Simulation summary

ordered YSc1.5Al0.5N3 (space group C2/m, No. 12), at 15 GPa by r²SCAN → average volume per atom 11.2 A^3/atom
zinc-blende HgSe (space group F-43m) by r²SCAN → average volume per atom 29.7 A^3/atom [experimental value: volume 28.07 Å³/atom (diffraction)]
FeCoO2 (space group P3m1, No. 156) by GGA-PBEsol → average volume per atom 9.3 A^3/atom
YMn6Al6 (space group Immm, No. 71) by GGA-PBE → average volume per atom 14.6 A^3/atom
CrO3 (chromium trioxide) (space group Ama2, No. 40), uniaxial strain ε = +3% along [100] by r2SCAN+D3(BJ) → average volume per atom 14.1 A^3/atom [experimental value: unstrained CrO3 (Ama2): volume 14.71 Å³/atom (diffraction)]
IrTe2 (iridium ditelluride) (space group C2/m, No. 12), +1% biaxial strain parallel to (001) by PW91 → average volume per atom 25.2 A^3/atom [experimental value: unstrained IrTe2 (C2): volume 23.77 Å³/atom (100 K, diffraction)]
SrCaZrTiO6 (space group I-4), +2% uniaxial strain along [100] by LDA → average volume per atom 12.1 A^3/atom
hawleyite (cadmium sulfide) by PET-OMAD-S (machine-learned potential) → average volume per atom 24.7 A^3/atom [experimental value: volume 24.81 Å³/atom (diffraction)]